First-principles data

1. TaNb2Ru3 (space group P4/mmm), -2.4% biaxial strain in the (100) plane: GGA-PBE mean density of states in a window of roughly ±0.2 eV centred on EF 1.076 states/eV per atom, E(ε) − E(0) 18.60 meV/atom, average in-plane stress (σxx + σyy)/2 (tensile > 0) -6.966 GPa
2. Ba3Sn2O7 (space group I4/mmm): r²SCAN mass density 6.800 g cm⁻³, average nearest-neighbor distance 2.238 angstrom, a 4.152 angstrom, cell length c 21.57 angstrom, average distance from the Ba site to its first coordination shell 2.871 angstrom [measured: a = 4.129, c = 21.46 Å (powder)]
3. RuCo4Ni2 (space group Cm), +0.8% biaxial strain in the (010) plane: LDA magnetic moment 0.95 μ_B/atom
4. IrInBi (space group F-43m): LDA formation enthalpy -0.03 eV atom⁻¹
5. ordered MoSe0.5Te1.5 (space group P3m1), -2.25% biaxial strain in the (0001) plane: PBE+D3(BJ) (remark: doubtful) E(ε) − E(0) 13.44 meV/atom
6. HfZrTiN3 (space group P3m1), +0.8% uniaxial strain along [11-20]: PET-OMat-S (machine-learned potential) mean atomic volume 11.2 Å³/atom
7. MnNb2O6 (space group P4_2/mnm), -1.6% uniaxial strain along [110]: GGA-PBEsol average transverse strain 0.251 %
8. SnCdSSe, two-dimensional structure, on the lattice of SnGeSSe: GGA-PBE (remark: doubtful) electron affinity χ 3.92 eV
9. ordered In0.75Ga0.25P (space group Cm): PET-MAD-S 1.6 (machine-learned potential) mean atomic volume 24.3 Å³/atom
10. CoCu (space group P-6m2), +1.5% biaxial strain in the (10-10) plane: LDA mean atomic volume 10.7 Å³/atom
11. CdMg5Te6 (space group C2): LDA Debye temperature from elastic constants 250.5 K
12. Co8BN (space group P-42m): PET-OMat-S (machine-learned potential) (remark: without LO-TO splitting) maximum zone-center phonon frequency (no LO-TO splitting) 636 cm-1
13. NbSiC2 (space group P3m1): LAK mean density of states in a window of roughly ±0.4 eV centred on EF 0.197 states/eV per atom
14. AuAg2Cu2In7 (space group P2), -2% biaxial strain in the (001) plane: r²SCAN distance from gold to the furthest atom in its first coordination sphere 3.690 angstrom
15. SrLa2Hf3O9 (space group P-3m1): GGA-PBEsol mean density of states in a window of roughly ±0.4 eV centred on EF 0.413 states/eV per atom
16. AlBN2 (space group Cm): LDA mean atomic volume 8.9 Å³/atom